We ran DFT (PBE) on O6 Sc1 Sn2 Ta1 in P4/mmm and found that its density is 6.833 g/cm³, its mean distance to the nearest neighbour is 2.150 Å, its lattice constant a is 4.066 Å, its lattice constant c is 8.223 Å and its mean distance from the Sc site to its 6 nearest neighbours is 2.066 Å. We ran DFT (PBEsol) on beta-WC and found that its density is 15.81 g/cm³, its mean distance to the nearest neighbour is 2.175 Å, its lattice constant a is 4.350 Å and its mean distance from the W site to its 6 nearest neighbours is 2.175 Å. In experiments on it, a = 4.266 Å (γ, cubic B1). In experiments on WC (hexagonal, P-6m2), the density is 15.8 g/cm³ (X-ray density). When F2 Hf1 N2 Ti1 in P-4m2 is calculated with DFT (PBEsol), the density is 7.705 g/cm³, the mean distance to the nearest neighbour is 2.101 Å, the lattice constant a is 3.544 Å, the lattice constant c is 5.018 Å and the mean distance from the Ti site to its 8 nearest neighbours is 2.160 Å. We ran DFT (PBE) on antiperovskite Co3InN and found that its density is 8.909 g/cm³, its mean distance to the nearest neighbour is 2.083 Å, its lattice constant a is 3.848 Å and its mean distance from the Co site to its 2 nearest neighbours is 1.924 Å. When it is measured, a = 3.854 Å (powder diffraction). We ran DFT (r2SCAN) on Cu2 Se2 Tl1 in I4/mmm and found that its density is 7.635 g/cm³, its mean distance to the nearest neighbour is 2.645 Å, its lattice constant a is 3.858 Å, its lattice constant c is 14.30 Å and its mean distance from the Cu site to its 8 nearest neighbours is 2.590 Å. In experiments on it, a = 3.852 Å (X-ray diffraction). We ran DFT (PBEsol) on Li2SnWTe6 in R3 and found that its density is 6.209 g/cm³, its mean distance to the nearest neighbour is 2.739 Å, its lattice constant a is 6.925 Å, its lattice constant c is 20.90 Å and its mean distance from the Te site to its first shell of neighbours is 2.802 Å. We ran DFT (PBE) on O3 Pb1 Zr1 in I4/m and found that its density is 6.385 g/cm³, its mean distance to the nearest neighbour is 2.039 Å, its lattice constant a is 13.44 Å, its lattice constant c is 3.992 Å and its mean distance from the Zr site to its 4 nearest neighbours is 2.025 Å. Experimentally, O3 Pb1 Zr1 (Pbam) has a density of 8.3 g/cm³. We ran DFT (PBEsol) on Bi1 Ga3 P1 Sb1 in Cm and found that its density is 6.005 g/cm³, its mean distance to the nearest neighbour is 2.472 Å, its lattice constant a is 13.95 Å, its lattice constant b is 4.202 Å, its lattice constant c is 5.956 Å and its β of the conventional cell is 115.3 °. We ran DFT (PBE) on I4 Nb1 in P4/mcc and found that its density is 3.735 g/cm³, its mean distance to the nearest neighbour is 2.950 Å, its lattice constant a is 9.006 Å, its lattice constant c is 6.585 Å and its mean distance from the I site to its 5 nearest neighbours is 3.321 Å. In the lab, I4 Nb1 (Cmc21) shows a density of 5.6 g/cm³. We ran PBE+D3(BJ) on Hf1 Se2 in P63mc and found that its density is 7.564 g/cm³, its mean distance to the nearest neighbour is 2.666 Å, its lattice constant a is 3.716 Å, its lattice constant c is 12.35 Å and its mean distance from the Se site to its 3 nearest neighbours is 2.667 Å. When Hf1 Se2 (P-3m1) is measured, the density is 7.46 g/cm³. When Cd1 Cl1 S2 Sc1 in P2/m is calculated with DFT (r2SCAN), the density is 3.658 g/cm³, the mean distance to the nearest neighbour is 2.563 Å, the lattice constant a is 4.096 Å, the lattice constant b is 3.665 Å, the lattice constant c is 8.003 Å and the β of the conventional cell is 103.8 °. When Al3 In1 O6 in Cm is calculated with DFT (PBE), the density is 4.527 g/cm³, the mean distance to the nearest neighbour is 1.856 Å, the lattice constant a is 12.14 Å, the lattice constant b is 3.029 Å, the lattice constant c is 6.025 Å and the β of the conventional cell is 105.0 °. We ran DFT (r2SCAN) on Ge1 In2 O6 Zn1 in P-6m2 and found that its density is 6.422 g/cm³, its mean distance to the nearest neighbour is 1.957 Å, its lattice constant a is 3.401 Å and its mean distance from the Ge site to its 5 nearest neighbours is 1.890 Å. We ran DFT (PBEsol) on spinel CdAl2O4 in Fd-3m (-0.8% uniaxial strain along [001]) and found that its density is 5.184 g/cm³, its mean distance to the nearest neighbour is 1.961 Å, its shortest distance from O to its first shell of neighbours is 1.937 Å, its longest distance from O to its first shell of neighbours is 2.110 Å and its mean transverse strain is 0.321 %. We ran DFT (r2SCAN) on zinc-blende InSb in F-43m (+1.5% biaxial strain in the (001) plane) and found that its density is 5.495 g/cm³, its mean distance to the nearest neighbour is 2.853 Å, its shortest distance from Sb to its first shell of neighbours is 2.853 Å, its longest distance from Sb to its first shell of neighbours is 2.853 Å and its strain normal to the (001) plane is -1.614 %. Measurements on unstrained InSb (cubic -43m, F-43m) find a density of 5770 kg/m³. We ran DFT (PBE) on C2 Nb1 Ta1 in P-6m2 and found that its density is 9.351 g/cm³, its mean distance to the nearest neighbour is 2.149 Å, its lattice constant a is 3.723 Å, its lattice constant c is 13.22 Å and its mean distance from the C site to its 4 nearest neighbours is 2.161 Å. When fcc Ta is calculated with DFT (PBEsol), the density is 16.50 g/cm³, the mean distance to the nearest neighbour is 2.953 Å, the lattice constant a is 4.176 Å and the mean distance from the Ta site to its 12 nearest neighbours is 2.953 Å. Experimentally, Ta (Im-3m) has a density of 16600 kg/m³ (at STP). When Al2 Mo1 O6 in P42/mnm is calculated with DFT (PBE), the density is 4.599 g/cm³, the mean distance to the nearest neighbour is 1.900 Å, the lattice constant a is 4.536 Å, the lattice constant c is 8.631 Å and the mean distance from the Al site to its 6 nearest neighbours is 1.924 Å. When Mg1 O3 Si1 in Cm is calculated with DFT (r2SCAN), the density is 3.288 g/cm³, the mean distance to the nearest neighbour is 1.734 Å, the lattice constant a is 12.78 Å, the lattice constant b is 2.789 Å, the lattice constant c is 5.834 Å and the β of the conventional cell is 102.7 °. As measured, Mg1 O3 Si1 (enstatite, Pbca) has a density of 3190 kg/m³. When hcp Li is calculated with DFT (PBEsol), the density is 0.575 g/cm³, the mean distance to the nearest neighbour is 3.047 Å, the lattice constant a is 3.052 Å, the lattice constant c is 4.972 Å and the shortest distance from Li to another atom is 3.047 Å. Measurements on it find a density of 0.544 g/cm³ (hcp, 78 K, X-ray diffraction) and a = 3.111 Å (alpha, hcp (Mg type), below 72 K). We ran DFT (PBE) on Mn2 Se4 Zn1 in Fd-3m (+1.2% biaxial strain in the (001) plane) and found that its density is 5.314 g/cm³, its mean distance to the nearest neighbour is 2.509 Å, its shortest distance from Se to its first shell of neighbours is 2.490 Å, its longest distance from Se to its first shell of neighbours is 2.595 Å and its strain normal to the (001) plane is -1.760 %. When rock-salt LaAs in Fm-3m (+1% uniaxial strain along [110]) is calculated with DFT (PBEsol), the density is 6.201 g/cm³, the mean distance to the nearest neighbour is 3.053 Å, the shortest distance from As to its first shell of neighbours is 3.053 Å, the longest distance from As to its first shell of neighbours is 3.062 Å and the mean transverse strain is -0.294 %. We ran DFT (PBEsol) on TiSn2HfO8 in P-1 and found that its density is 6.942 g/cm³, its mean distance to the nearest neighbour is 2.003 Å, its lattice constant a is 4.742 Å, its lattice constant b is 5.675 Å, its lattice constant c is 5.691 Å and its mean distance from the Hf site to its 6 nearest neighbours is 2.070 Å. We ran DFT (PBEsol) on In3 N2 P1 in P3m1 and found that its density is 6.056 g/cm³, its mean distance to the nearest neighbour is 2.220 Å, its lattice constant a is 3.702 Å, its lattice constant c is 9.323 Å and its mean distance from the In site to its first shell of neighbours is 2.211 Å. When Al2ScLuO6 in P3m1 is calculated with DFT (PBE), the density is 5.072 g/cm³, the mean distance to the nearest neighbour is 1.910 Å, the lattice constant a is 3.203 Å, the lattice constant c is 13.63 Å and the mean distance from the Al site to its first shell of neighbours is 2.373 Å. We ran DFT (PBEsol) on Al1 Ni1 in R-3m and found that its density is 5.832 g/cm³, its mean distance to the nearest neighbour is 2.482 Å, its lattice constant a is 2.701 Å and its mean distance from the Ni site to its 12 nearest neighbours is 2.591 Å. Measurements on Al1 Ni1 (Pm-3m) find a density of 5.86 g/cm³. When Al8 Cu1 Rh2 Ta1 in Cmmm is calculated with DFT (PBE), the density is 5.104 g/cm³, the mean distance to the nearest neighbour is 2.590 Å, the lattice constant a is 5.554 Å, the lattice constant b is 8.888 Å, the lattice constant c is 8.779 Å and the mean distance from the Ta site to its 10 nearest neighbours is 2.658 Å. When Sr2AlNbO6 in P4/mmm is calculated with DFT (PBEsol), the density is 5.434 g/cm³, the mean distance to the nearest neighbour is 2.078 Å, the lattice constant a is 3.921 Å, the lattice constant c is 7.775 Å and the mean distance from the Al site to its 6 nearest neighbours is 1.952 Å. When WGeO4 in I-4m2 is calculated with DFT (PBE), the density is 6.193 g/cm³, the mean distance to the nearest neighbour is 1.975 Å, the lattice constant a is 3.860 Å, the lattice constant c is 11.54 Å and the mean distance from the W site to its 6 nearest neighbours is 1.940 Å. When Pb1 Si1 Sn2 in R3m is calculated with DFT (PBE), the density is 5.847 g/cm³, the mean distance to the nearest neighbour is 2.754 Å, the lattice constant a is 4.529 Å, the lattice constant c is 22.67 Å and the mean distance from the Pb site to its 4 nearest neighbours is 2.830 Å. When Ge2 Ir1 Ni2 Pd1 Si2 in Pm is calculated with DFT (PBEsol), the density is 9.295 g/cm³, the mean distance to the nearest neighbour is 2.349 Å, the lattice constant a is 5.328 Å, the lattice constant b is 3.457 Å, the lattice constant c is 5.989 Å and the β of the conventional cell is 90.15 °. We ran DFT (PBEsol) on Al1 Lu2 O6 Sc1 in R-3 (R-3 order with 36% unlike pairs) and found that its density is 7.338 g/cm³, its mean distance to the nearest neighbour is 1.994 Å, its lattice constant a is 5.483 Å and its lattice constant c is 27.01 Å.